First-principles data

orthorhombic SiO2 (space group C222, no. 21) | r2SCAN | bulk-to-shear modulus ratio 0.86 | longitudinal acoustic velocity 5.24 km/s | transverse wave speed cT 3.53 km/s | Debye sound velocity vD 3.86 km/s | TD 443 K | minimum lattice thermal conductivity κ_min 1.0 W/mK; vs experiment: SiO2 (C2/c): mean speed of sound 5.042 km/s (measured elastic constants); SiO2 (amorphous): transverse speed of sound 3.76 km/s; SiO2 (amorphous, fused quartz): longitudinal speed of sound 5.96 km/s (isotropic glass); SiO2 (α, P3121): Debye temperature 572 K (calorimetric, from low-temperature specific heat)